At the HSE12 level, the (010) surface of Y2PdGe (Amm2) (7.7 Å film) shows a workfunction of 3.37 eV.
According to HISS, the (101) tetragonal Hf3Zn2 surface (P4/mmm) (9.5 Å thin film) has a density of states N(E) averaged over approximately EF ± 0.2 eV of 0.595 states/eV per atom.
At the r2SCAN+SOC level, the (110) cubic IrNbTaTi surface (F-43m) (13.4 Å thin film) (remark: doubtful: it includes the strain energy of another functional's geometry) shows an E_surf of 2.52 J m⁻².
At the hybrid DFT (HSE06) level, a neutral aluminum-on-cobalt antisite in trigonal Al11Co (P-3m1) (48 atoms/cell) (remark: doubtful) shows a total magnetization of the cell of 3.284 Bohr magnetons.
According to DFT-PBEsol, orthorhombic OSY (Cmce) (remark: without LO-TO splitting) has a highest phonon wavenumber at q = 0 (without LO–TO splitting) of 569 cm⁻¹.
According to optB88-vdW, a neutral Sc-on-In antisite (site 2 of 2) in RbScIn2Cl6 (R3) (40-atom cell) has a total magnetization of the cell of 1.997 Bohr magnetons and a maximum site-projected spin moment of 0.552 Bohr magnetons.
According to mBEEF, Ba2Ag6In (P-3m1) has a density of states N(E) averaged over approximately EF ± 0.2 eV of 0.430 states/eV per atom.
According to DFT-PBEsol, orthorhombic AgI4KLi2 (Aem2) has a B0 of 14 GPa.
At the HISS level, a (001) film of MgTaGe (about 14 Å thick (on the ordered crystal's own axes), with Al for the outermost Mg) shows a calculated bandgap of 0.00 eV.
At the hybrid DFT (HSE06) level, a substitutional selenium impurity at the carbon site (next to 6 Ta) in trigonal C2N3Nb3Ta2 (P3m1) (1 out of 8) shows a substitution energy E_sub of 1.32 eV.
According to SCAN+rVV10, a sheet of Hf2TaSe4Te2 (C2/m) (2 layers) has a workfunction of 4.86 eV.
According to PET-OMAD-S (machine-learned potential), Mg2CdHgTe4 (P3m1) has an elastic stiffness c44 of 9.88 GPa, a Poisson's ratio νH in the Hill approximation of 0.361, a longitudinal wave speed cL in a polycrystal of 3.148 km s⁻¹, a transverse wave speed cT in a polycrystalline solid of 1.467 km s⁻¹ and a Debye temperature from elastic wave velocities of 152.0 K.
In experiments on PtAl2 (Fm-3m), the formation enthalpy is -252 kJ/mol (quoted from the de Boer and Pretorius compilations). At the DFT-PBEsol level, CaF2-type platinum dialuminide shows an enthalpy of formation of -0.87 eV/atom.
According to r2SCAN+rVV10, a 2D form of monoclinic Br6Ca2Mn (C2/m) (layer number N = 1) has an enthalpy of formation of -2.09 eV/atom.
According to hybrid DFT (HSE06), a substitutional tantalum impurity at the germanium site (site 2 of 3) in trigonal Ge4Ir (P3121) (1 out of 24) has a density of states N(E) averaged over approximately EF ± 0.4 eV of 0.169 states/eV per atom.
At the hybrid DFT (HSE06) level, monoclinic ordered GaP0.25As0.5Sb0.25 (Pm) shows a calculated largest gap near EF of 0.658 eV and a calculated energy gap between occupied and unoccupied states of 0.658 eV.